Simulation summary

At the PET-OMAD-S (machine-learned potential) level, Ga4PAs3 (space group I-42m) (remark: without LO-TO splitting) shows a highest optical phonon frequency at Γ of 344 cm^-1.
According to TASK, CSi5 (space group P3m1) has a N(E) within ~0.2 eV of EF of 0.032 states/eV per atom.
At the DFT (r2SCAN) level, orthorhombic BaZnO2 (space group Cmcm, orthorhombic) shows a lowest zone-centre optic mode frequency (negative when imaginary) of 82.99 cm^-1, an orientationally averaged electronic relative permittivity εr,∞ of 4.126 and a direction-averaged n(0) of 2.031.
At the rVV10 level, cubic V3PtN (space group Pm-3m, cubic) (remark: without LO-TO splitting) shows a highest optical phonon frequency at Γ of 683 cm^-1.
At the DFT (r2SCAN) level, tetragonal Ag2CdTiTe4 (space group I-42m, tetragonal) shows a formation enthalpy of -0.41 eV per atom.
Experiment gives unstrained SnO2 (P42/mnm) a band gap of 3.59 eV. At the SCAN level, rutile SnO2 (under biaxial strain of +0.75% in the (100) plane) shows a calculated Eg (direct) of 1.594 eV.
Experimentally, BaSi2 (Pnma) has a smallest direct gap of 1.39 eV (film, 500 nm, 295 K, direct absorption edge from photocurrent spectrum). At the hybrid DFT (HSE06) level, SrSi2-type BaSi2 (under biaxial strain of -1.2% in the (001) plane) shows a calculated Eg (direct) of 0.366 eV, an energy relative to the unstrained structure of 2.480 meV per atom and an average in-plane stress (tensile positive) of -1.286 GPa.
According to DFT (r2SCAN), PbMgO2 (space group Pnma) (at 8 GPa) has a unit-cell edge length a of 5.748 angstrom, a lattice parameter b of 3.686 angstrom, a c lattice constant of 10.10 angstrom, a calculated density of 8.180 g/cm³, an average nearest-neighbor distance ⟨dNN⟩ of 2.039 angstrom and an avg. NN distance at the Mg site (5 neighbors) of 2.015 angstrom.
According to r2SCAN+D3(BJ)-ATM, Pt3O8 (space group R-3) has an atomic volume of 10.5 A^3/atom.
According to hybrid DFT (HSE06), cubic TiAgZnAl (space group F-43m, cubic) has a lowest zone-centre optic mode frequency (negative when imaginary) of 127.0 cm^-1.
At the DFT (PBEsol) level, Ba3SiSe2S2O (space group Cm) shows an orientationally averaged electronic relative permittivity εr,∞ of 5.076 and a direction-averaged n(0) of 2.253.
According to BEEF-vdW, rhombohedral ZrTe2 (space group R-3m, rhombohedral) (under biaxial strain of +1% in the (0001) plane) has a calculated band gap of 0.00 eV.
At the DFT (r2SCAN) level, rhombohedral W2Mo3 (space group R-3m, rhombohedral) shows a lowest zone-centre optic mode frequency (negative when imaginary) of 162.6 cm^-1.
At the DFT (PBEsol) level, rhombohedral AgNa2LaI6 (space group R3, rhombohedral) shows a B0 of 19 GPa.
At the r2SCAN+SOC level, triclinic Na2AgTlBr5Cl (space group P1, triclinic) shows a formation enthalpy of -1.17 eV per atom.
At the r2SCAN+rVV10 level, V3Ru (space group Cmcm) (on the lattice of Ti3Ru) shows a N(E) within ~0.2 eV of EF of 0.696 states/eV per atom.